Calculated properties

willemite-II Si3N4 (space group I-43d), C substituting for N, 1 in 16 / PBE / maximum local spin moment 0.346 Bohr magnetons
aluminum arsenide, (10-10)-oriented film, approximately 14 Å thick, with Sb on the outermost As sites / HSE06 / calculated minimum direct energy gap 1.471 eV
NbHfO4 (space group No. 7) / PET-MAD-S 1.6 (machine-learned potential) / V/N 11.2 Å³ per atom
Pd2Pt (space group No. 164) / PBE (remark: doubtful) / density of states N(E) averaged over approximately EF ± 0.4 eV 1.508 states/eV per atom
MnZnTe2 (space group R3m), (11-20) surface, 8.7 Å film / PBEsol (remark: not the ground state) / calculated VBM–CBM gap 0.19 eV [lab value: bulk MnZnTe2 (alloy, F-43m): optical gap 2.0 eV (UV-vis-NIR absorption edge)]
AgCoSi4 (11-20) surface (space group No. 166), slab thickness = 7.6 Å / PBEsol / vacuum work function 4.81 eV
AuZnGe2 (100) surface (space group No. 31), slab thickness = 8.0 Å / PBE / vacuum work function 4.55 eV
lead selenide, atomically thin sheet / PBE0@PBE / E_vac − E_CBM 2.63 eV
CrCoSi2 (space group No. 4) / PBEsol / V/N 11.2 Å³ per atom
LiNa2 (space group No. 164) / PBEsol / calculated VBM–CBM gap 0.00 eV
ordered Mg0.5Zn0.5O (space group No. 156), Ni dopant on a Zn site, on 1 of 9 sublattice sites / PBEsol / cell length a 3.273 Å / unit cell dimension c 5.097 Å / mean distance between the dopant and its 4 nearest neighbours 1.965 Å / volume change per atom -0.272 %
zinc-blende Si0.5Ge0.5 / PBE / cell length a 5.612 Å
diniobium carbide, (10-10)-oriented film, slab thickness of about 11 Å / r2SCAN / density of states N(E) averaged over approximately EF ± 0.2 eV 0.565 states/eV per atom
AgPb4O4Cl (space group P4/n), sheet, 1 layer / rev-vdW-DF2 / E_vac − E_CBM 2.95 eV
zinc-blende cadmium selenide, neutral vacant Cd site, 32-atom supercell / PBEsol / average outward movement of the atoms coordinating the defect site -0.234 Å / maximum host-atom displacement 0.234 Å
AlGa2As3 (space group No. 6), Si dopant on an As site (site 5 of 6), on 1 of 12 sublattice sites / PBE (remark: doubtful) / cell spin magnetic moment 0.228 Bohr magnetons / maximum local spin moment 0.021 Bohr magnetons
B2 ruthenium aluminide / PET-MAD-S 1.6 (machine-learned potential) / Hill shear modulus 107.9 GPa / VRH Young's modulus 274.4 GPa / C11 316.9 GPa / C12 141.8 GPa / C44 124.0 GPa / νH 0.272 [lab value: shear modulus 106 GPa (polycrystal, experimental column of Table 8), Young's modulus 267 GPa, Poisson's ratio 0.28 (polycrystal, experimental column of Table 8)]
ScInCu2O4 (space group No. 164) / HSE06 / calculated minimum direct energy gap 3.100 eV
MoW2Ge3Si3 (010) surface (space group No. 8), slab thickness = 9.3 Å / PBE / density of states N(E) averaged over approximately EF ± 0.2 eV 0.607 states/eV per atom
CaSrC2O6 (space group No. 26) / PBEsol / mh* (harmonic average over directions) 3.859 mₑ
zinc-blende GaP (space group F-43m), neutral Ga-on-P antisite, 32-atom cell / PBEsol (remark: doubtful: the moment doesn't fit the electron count, so bands are partly filled on this k-mesh) / cell spin magnetic moment 0.889 Bohr magnetons / maximum local spin moment 0.087 Bohr magnetons
hcp zinc (space group No. 194) / PBE+D3 / V/N 14.6 Å³ per atom [lab value: volume 15.21 Å³/atom (diffraction)]
AlGa2In2As5 (space group No. 44) / PBE (remark: doubtful: it includes the strain energy of another functional's geometry) / E_f -0.31 eV/atom
BiSbSe2Te (space group No. 160), atomically thin sheet, 2-layer slab / PBE+D3(BJ) / E_vac − E_CBM 4.72 eV